Computed values

HSE06 run on ordered Ga₁.₅Al₀.₅O₃ (space group Pna2₁) finished: computed minimum vertical gap between the valence and conduction bands = 4.74 eV, computed band gap including spin-orbit coupling = 4.74 eV [experimental value: Ga1.5Al0.5O3 (alloy, monoclinic beta, C2/m): band gap 5.15 eV (film, XPS energy loss onset)]
r2SCAN run on ZrH₂S (space group R3m), ISPIN = 1 finished: computed minimum vertical gap between the valence and conduction bands = 0.68 eV